Crystal & Symmetry & System & Theory & Remark & Result & observed \\
\hline
AlBNAs & P$\bar{6}$m2 & - & RPBE+D3 & - & m$_h$* (harmonic average over directions) 0.162 m₀ & - \\
InN & - & (0001) plane strained biaxially by +1% & PBE+D3 & without LO-TO splitting & highest optical phonon frequency at Γ 542 1/cm & InN (F-43m): highest zone-centre phonon 457 cm⁻¹ (film, Raman scattering) \\
Ni$_3$PdSiGe$_3$ & Pm & - & vdW-DF-cx & doubtful: it includes the strain energy of another functional's geometry & ΔH$_f$ -0.35 eV per atom & - \\
GeSiP2 & Cm & +3% biaxial strain in the (010) plane & GGA-PBEsol & - & mean atomic volume 17.4 Å^3/atom & - \\
W$_2$SeTe$_3$ & P$\bar{3}$m1 & P$\bar{3}$m1 ordering, 5% unlike pairs & r2SCAN+rVV10 & - & mean atomic volume 24.4 Å^3/atom & - \\
Bi$_5$AsSe$_3$Te$_3$ & P3m1 & - & PBE+D3(BJ) & - & ΔH$_f$ -0.19 eV per atom & - \\
SnHfPb$_2$O$_6$ & P4/mmm & same cell size and shape as Pb$_2$TiSnO$_6$ & r2SCAN meta-GGA & doubtful & effective mass of electrons 0.28 m₀ & - \\
B3 MgO & - & - & GGA-PBEsol & - & average high-frequency dielectric constant 3.072; directionally averaged long-wavelength refractive index 1.753; optical birefringence (extraordinary minus ordinary) 0.000 & MgO (Fm-3m): electronic permittivity 2.95 (table mostly at 300 K); MgO (periclase, Fm-3m): refractive index 1.74 (visible light) \\
Cu$_3$CdO$_4$ & Pm & - & r2SCAN meta-GGA & - & Fermi-level density of states 0.546 states/eV per atom & - \\
AlSb & P4/mmm & - & WC & doubtful & electronic DOS in a window of about ±0.2 eV centered on the Fermi energy 0.492 states/eV per atom; Fermi velocity averaged over the Fermi surface 9.331 10⁵ m/s & - \\
TiZrSn$_2$O$_6$ & P4mm & - & GGA-PBE & - & effective mass of electrons 0.35 m₀ & - \\
V$_2$AgLaO$_6$ & P4/mmm & - & MACE-MPA-0 (machine-learned potential) & - & mean atomic volume 11.9 Å^3/atom & - \\
PdPtSe$_2$S$_2$ & P2$_1$ & - & DFT-LDA & doubtful: it relaxed to a cell whose proportions differ from the given one's by over 8% & ΔH$_f$ -0.28 eV per atom & - \\
MoW$_2$TaN$_4$ & P3m1 & (0001) plane strained biaxially by +1.2% & r2SCAN meta-GGA & - & electronic DOS in a window of about ±0.2 eV centered on the Fermi energy 0.683 states/eV per atom & - \\
Sb$_2$SeTe$_2$ & - & 2D slab, under an in-plane biaxial strain of +2.25% & r2SCAN meta-GGA & - & m$_h$* (harmonic average over directions) 0.660 m₀ & - \\
monoclinic AlCl3 & C2/m & +1% biaxial strain in the (001) plane & PBEsol+D3 & - & strain-induced change in total energy 0.730 meV/atom; average in-plane stress (tensile positive) 0.974 GPa & - \\
GaAgSSe & - & 2D slab, same cell size and shape as InGaSSe & WC & - & electronic DOS in a window of about ±0.2 eV centered on the Fermi energy 0.730 states/eV per atom & - \\
Pd6SiGe2 & P-6 & - & GGA-PBEsol & - & computed energy band gap 0.00 eV & - \\
rhodochrosite (manganous carbonate) & - & - & r2SCAN meta-GGA & - & computed energy band gap 3.40 eV & - \\
Mo$_3$WTe$_8$ & Pmm2 & +1% uniaxial deformation along [001] & rev-vdW-DF2 & doubtful & effective mass of electrons 0.49 m₀ & - \\
Hf$_2$PbBaO$_6$ & Pmm2 & - & MACE-MPA-0+D3(BJ) (machine-learned potential) & - & mean atomic volume 14.5 Å^3/atom & - \\
GaInSSe & - & 2D slab, under an in-plane biaxial strain of +1.5% & SCAN & - & VBM depth below vacuum 6.33 eV & - \\
NbVS$_4$ & - & 2D slab, +2% uniaxial strain along the shortest lattice vector, other dimensions fixed & GGA-PBE & - & mean nearest-neighbour (NN) spacing 2.417 Å; thickness d from the bottommost to the topmost atom 3.081 Å; smallest first-neighbour distance of sulfur 2.403 Å; distance from S to its farthest first-shell neighbor 2.477 Å & - \\
Ru$_6$GeSn & R$\bar{3}$m & - & WC & - & net magnetic moment μ 0.31 μB per atom & - \\